InGaAlAs$_{3}$ (space group P3m1, No. 156), [0001], [11-20] shear strain component = +3.6% / PBEsol / mean distance to the nearest neighbour 2.478 Å / shortest distance from As to its first shell of neighbours 2.446 Å / longest distance from As to its first shell of neighbours 2.628 Å
TaSbO$_{5}$ (space group Amm2, No. 38), -0.8% strain applied along the [010] axis / PBEsol / computed smallest direct gap 1.936 eV
CrNbF$_{6}$ (space group I4/mmm, No. 139), (001) in-plane biaxial strain of +1.5% / MACE-MPA-0+D3(BJ) (machine-learned potential) / volume 18 Å³/atom [observed: unstrained CrNbF6 (I4/mmm): volume 16.22 Å³/atom (293 K, diffraction)]
AlCu (space group Pm-3m, No. 221) / PBEsol / volume 13 Å³/atom [observed: AlCu (C2/m): volume 14.03 Å³/atom (diffraction)]
MoVS$_{2}$Se$_{2}$ (space group P-6m2, No. 187), (0001) in-plane biaxial strain of +1.2% / PBE+D3(BJ) / magnetic moment 0.1 μB/atom
trigonal LiNbO$_{3}$, (0001) in-plane biaxial strain of -0.75% / RPBE / hole mass (harmonic mean over directions) 2.148 m_e / energy relative to the unstrained cell 0.960 meV/atom / mean in-plane stress, positive in tension -1.479 GPa
SnSi$_{2}$O$_{6}$ (space group C222, No. 21), (100) in-plane biaxial strain of +1.5% / PBE / lattice constant a 5.171 Å / lattice constant b 9.766 Å / lattice constant c 6.001 Å / density 2.968 g/cm³ / mean distance to the nearest neighbour 1.664 Å / shortest distance from O to its first shell of neighbours 1.624 Å
ScP (space group P6$_{3}$mc, No. 186), cell parameters taken from InP / PBEsol / mean distance to the nearest neighbour 2.535 Å / mean distance from the Sc site to its 4 nearest neighbours 2.545 Å
Ba$_{2}$CaWO$_{6}$ (space group I4/m, No. 87) / PET-OMAD-S (machine-learned potential) / volume 15 Å³/atom [observed: volume 14.76 Å³/atom (diffraction)]
ordered NbAs$_{0.5}$P$_{0.5}$ (space group Pc, No. 7), +0.5% strain applied along the [010] axis / CHGNet 0.3.0+D3(BJ) (machine-learned potential) / volume 16 Å³/atom
WS$_{2}$ (space group P6$_{3}$/mmc, No. 194), (0001) in-plane biaxial strain of +2.4% / PBE / hole mass (harmonic mean over directions) 0.552 m_e [observed: WS2 (single-layer 2H, P63/mmc): hole mass 0.45 m_e (monolayer, doped, 85 K, ARPES)]
ordered Sc$_{0.5}$In$_{0.5}$N (space group P4/mmm, No. 123), +1.2% strain applied along the [110] axis / LDA / computed band gap 0.6 eV
PbCdH4 (space group P4/mmm), at 8 GPa / LDA / computed band gap 0.0 eV
LiBi$_{2}$NbO$_{6}$ (space group Pm, No. 6), (010) in-plane biaxial strain of +2% / PBEsol / lattice constant a 5.495 Å / lattice constant b 3.680 Å / lattice constant c 8.203 Å / density 6.200 g/cm³ / mean distance to the nearest neighbour 2.023 Å / shortest distance from Li to its first shell of neighbours 1.960 Å
Cu$_{2}$Mn$_{2}$AsBi (space group P4mm, No. 99) / SevenNet-l3i5 (machine-learned potential) / shear modulus (Hill average) 25.10 GPa / Young's modulus (Hill average) 65.02 GPa / elastic constant C11 92.96 GPa / elastic constant C12 38.62 GPa / elastic constant C13 28.20 GPa / elastic constant C33 100.4 GPa
2H-WSe$_{2}$, (0001) in-plane biaxial strain of -1.5% / LDA (VWN) / computed band gap 0.8 eV [observed: unstrained WSe2 (P63/mmc): band gap 1.25 eV (an indirect gap, at an unstated temperature)]
ilmenite-type MgSiO$_{3}$ / PBE / shear modulus (Hill average) 117.0 GPa / Young's modulus (Hill average) 290.8 GPa / elastic constant C11 416.6 GPa / elastic constant C12 138.7 GPa / elastic constant C13 68.48 GPa [observed: shear modulus 132 GPa (single crystal, Brillouin spectroscopy at room conditions), C11 472 GPa (ilmenite structure, 298 K), C12 168 GPa (ilmenite, single crystal), C13 78 GPa (single crystal, Brillouin spectroscopy at room conditions); MgSiO3 (phase not stated): Young's modulus 90 GPa (ceramic)]
AlIn2Ga3N6 (space group Cm), +1.5% uniaxial strain along [100] / PBE / electron effective mass 0.12 m_e
CuGa$_{5}$Se$_{8}$ (space group F-43m, No. 216) / LDA / formation energy -0.5 eV/atom
ordered Hf$_{0.2}$Ti$_{0.8}$N (space group Immm, No. 71) / LDA / density of states within about 0.2 eV of the Fermi level 0.398 states/eV per atom
Fe$_{3}$Ge (space group Pm-3m, No. 221) / r²SCAN / bulk modulus 161 GPa
NiPd (space group P4/nmm, No. 129) / r²SCAN / computed band gap 0.0 eV
AuAlTeSe (space group Pmm2), at 2 GPa / PET-OMAD-S+D3(BJ) (machine-learned potential) / volume 21 Å³/atom
PbSn$_{3}$O$_{4}$ (space group Cm, No. 8) / r2SCAN+rVV10 / computed band gap 1.6 eV
trigonal ordered ReS1.5Se0.5 (space group P3m1) / PBE+D3(BJ) / density of states within about 0.2 eV of the Fermi level 0.776 states/eV per atom
ordered Si$_{0.5}$Ge$_{0.5}$ (space group I-4m2, No. 119), (001) in-plane biaxial strain of -1.6% / PBEsol (remark: doubtful: the gap is so narrow that the bands may be inverted) / hole mass (harmonic mean over directions) 0.147 m_e
HfTa$_{2}$W$_{2}$Cr (space group C2/m, No. 12) / PET-OMat-S (machine-learned potential) / shear modulus (Hill average) 69.48 GPa / Young's modulus (Hill average) 187.2 GPa
WMoS2Se2 (space group P-6m2), -3.6% biaxial strain in the (0001) plane, other dimensions held / HSE06@PBE / computed smallest direct gap 1.978 eV [observed: WMoS2Se2 (alloy, P63/mmc): optical gap 1.74 eV (nanostructure, UV-Vis absorbance)]
WGe$_{2}$SiO$_{8}$ (space group C2, No. 5) / PBEsol (remark: doubtful) / hole mass (harmonic mean over directions) 7.833 m_e
TaAs (space group I41md), -2.25% biaxial strain in the (001) plane / LDA / volume 16 Å³/atom
In$_{4}$BrClI$_{2}$ (space group Cm, No. 8), at 1 GPa / PBEsol / computed smallest direct gap 0.776 eV
HfZr$_{3}$CN$_{3}$ (space group P3m1, No. 156), [1-100], [0001] shear strain component = +2.25% / r²SCAN / density of states within about 0.2 eV of the Fermi level 0.254 states/eV per atom / energy relative to the unstrained cell 2.210 meV/atom / shear stress 2.608 GPa